Simulation summary

Crystal  Symmetry  System  Functional  Remark  Result  observed
HfFe6Ga6  Immm  -  GGA-PBEsol  -  density of states within about 0.4 eV of the Fermi level 0.593 states/eV per atom; spin polarisation near the Fermi level -29.26 %; largest spin moment on one atom 1.822 μB  -
Ag5AuSn2  Amm2  -  r2SCAN+SOC  doubtful  density of states within about 0.4 eV of the Fermi level 0.298 states/eV per atom  -
Zr2Ru2Ir3Rh  Fmmm  -  r²SCAN  -  density of states within about 0.4 eV of the Fermi level 0.923 states/eV per atom; energy of mixing from ZrRuIr2 and ZrRuRh2 in the P4/mmm structure -2.071 meV/atom  -
ordered Si0.5Ge0.125Sn0.375  P3m1  -  GGA-PBEsol  -  density of states within about 0.4 eV of the Fermi level 0.110 states/eV per atom  -
Ga2AlN2P  P63mc  Si substituting for P, 1 in 6  r²SCAN  -  density of states within about 0.4 eV of the Fermi level 0.063 states/eV per atom  -
Hf2Cr3Mn  R-3m  neutral vacancy on the hafnium sublattice, 24-atom cell  r²SCAN  -  density of states within about 0.4 eV of the Fermi level 0.896 states/eV per atom  -
Co4AsSb3  Pmm2  neutral As interstitial, 32-atom cell  HSE06  doubtful: a label or description may not fit the structure that was computed  density of states within about 0.4 eV of the Fermi level 0.427 states/eV per atom  -
WMoRu5Co  Amm2  neutral tungsten antisite on the cobalt site, 32-atom cell  HSEsol  -  density of states within about 0.4 eV of the Fermi level 0.617 states/eV per atom  -
Hf2Ti6C5  Cm  neutral vacancy on the titanium sublattice (site 3 of 4), 26-atom cell  r²SCAN  -  density of states within about 0.4 eV of the Fermi level 0.538 states/eV per atom  -
Mg2NiSi(10-10) surface  P6_3/mmc  10.6 Å film  HSE06  -  density of states within about 0.4 eV of the Fermi level 0.273 states/eV per atom  -
ordered Hf0.5Zr0.5TaGe  I4mm  neutral zirconium antisite on the tantalum site, 30-atom cell  r²SCAN  -  density of states within about 0.4 eV of the Fermi level 0.494 states/eV per atom  -
Ca4Al3Si  Pmm2  -  HISS  -  density of states within about 0.4 eV of the Fermi level 0.428 states/eV per atom  -
V2NiSi2  C2/m  Cu substituting for Ni, 1 in 6  optB86b-vdW  -  density of states within about 0.4 eV of the Fermi level 0.679 states/eV per atom  -
ordered Mg0.5Cd0.5S0.5Te0.5  P4/mmm  -  HSE06  -  density of states within about 0.4 eV of the Fermi level 0.077 states/eV per atom  -
Fe3Si  P4/mmm  -  LDA  -  density of states within about 0.4 eV of the Fermi level 0.859 states/eV per atom; spin polarisation near the Fermi level 15.12 %; largest spin moment on one atom 2.237 μB  Fe3Si (Fm-3m): ordered moment = 2.2 μB (for Fe)
LaPd  Pnma  zirconium dopant on a lanthanum site, 6.25% Zr  GGA-PBEsol  -  density of states within about 0.4 eV of the Fermi level 0.756 states/eV per atom  -
BaAu3Si  I4mm  Zn substituting for Au (9-fold site), 1 in 15  r²SCAN  -  density of states within about 0.4 eV of the Fermi level 0.384 states/eV per atom  -
CuAl2O4  I4_1/amd  gold dopant on a copper site, 1 in 4  r²SCAN  -  density of states within about 0.4 eV of the Fermi level 0.276 states/eV per atom; spin polarisation near the Fermi level -37.65 %; net spin moment of the cell 2.903 μB; largest spin moment on one atom 0.676 μB  -
Sr2PdZn5  P2_1/m  -  optPBE-vdW  -  density of states within about 0.4 eV of the Fermi level 0.477 states/eV per atom  -
Ta2Co3Si  P63/mmc  Ga substituting for Si, 1 in 6  r²SCAN  -  density of states within about 0.4 eV of the Fermi level 0.944 states/eV per atom  -
TaNbC  P3m1  -  LDA  -  density of states within about 0.4 eV of the Fermi level 0.410 states/eV per atom  -
Zr2AlC  R-3m  neutral vacancy on the aluminum sublattice, 28-atom cell  HISS  -  density of states within about 0.4 eV of the Fermi level 0.297 states/eV per atom  -
Mg2LaPt2  I4/mmm  cobalt dopant on a platinum site, 1 in 10  LDA  -  density of states within about 0.4 eV of the Fermi level 0.528 states/eV per atom  -
L12 Ni3Fe  Pm-3m  Nb substituting for Ni, 1 in 24  N12  -  density of states within about 0.4 eV of the Fermi level 1.042 states/eV per atom; spin polarisation near the Fermi level -56.77 %; net spin moment of the cell 32.77 μB; largest spin moment on one atom 2.726 μB  -